First-principles data

1. Mg3Al2Se6 in R-3m: r2SCAN+rVV10 crystallographic density D_x 4.01 g/cc, decomposition energy (negative if stable) 14 meV per atom, energy of cohesion 3.90 eV/atom
2. cubic nickelous oxide: r2SCAN+DMFT at 600 K, paramagnetic largest DMFT instantaneous on-site magnetic moment (z component) 1.91 μB, largest PM-state long-lived site magnetic moment along one axis calculated with DMFT 1.88 μB, paramagnetic bandgap E_g calculated with DMFT 5.0 eV [measured: band gap = 4.3 eV (rocksalt (cubic))]
3. bismuth diselenide in C2/m: rev-vdW-DF2 atomic volume 27.8 Å^3/atom
4. ZrMoN in P4/nmm: DFT (r2SCAN) r2SCAN logarithmically averaged phonon energy ħω_log 28.2 meV, clean-limit London penetration depth (r2SCAN) 48 nm, ξ_clean (r²SCAN) 329 nm, relative width of the superconducting gap distribution on the Fermi surface (r2SCAN functional) 75 %, r2SCAN-calculated λ × mean-squared phonon energy 613 meV²
5. Ga8O5(BO4)(BO3)3 in Cm: DFT (r2SCAN) bulk modulus K 145 GPa
6. Mn3Ga2O8 in C2/m, start: r²SCAN: spin-polarised G0W0 from r2SCAN G0W0 quasiparticle energy of the lowest unoccupied d level measured from E_C (r2SCAN start) 0.00 eV
7. BaCa2Cl6 in P-31m: DFT (r2SCAN) crystallographic density D_x 2.50 g/cc, decomposition energy (negative if stable) 27 meV per atom, energy of cohesion 4.34 eV/atom
8. zirconium chloride in P2/c: optB86b-vdW atomic volume 27.3 Å^3/atom [measured: volume = 27.82 Å³/atom (diffraction)]
9. cubic strontium dichloride(211) surface: DFT (r2SCAN) γ_surf 0.35 J/m2
10. Ta2SeS2 in P21/m: DFT (r2SCAN) shear modulus G 51 GPa, Young's modulus 128 GPa
11. GeSiTe3 in P-31m: r2SCAN+rVV10 magnetization M 0.00 μB per atom
12. Gd3CuO6 in R-3: r2SCAN+U+rVV10 spin-spiral energy gain over the lowest collinear state 0.6 meV per magnetic atom
13. Sc5As4Te in R-3m: DFT (r2SCAN) (remark: the crystal is unstable) energy release (−ΔE) on reactive uptake of H2 0.58 eV per molecule
14. Li3Rh2Sn3 in Pn-3m: DFT (r2SCAN) magnetization M 0.00 μB per atom
15. TiCoPt(151) surface in Cmcm: DFT (r2SCAN) γ_surf 2.16 J/m2
16. K3Ir2H9 in P63/mmc: DFT (r2SCAN) E_form -0.40 eV/atom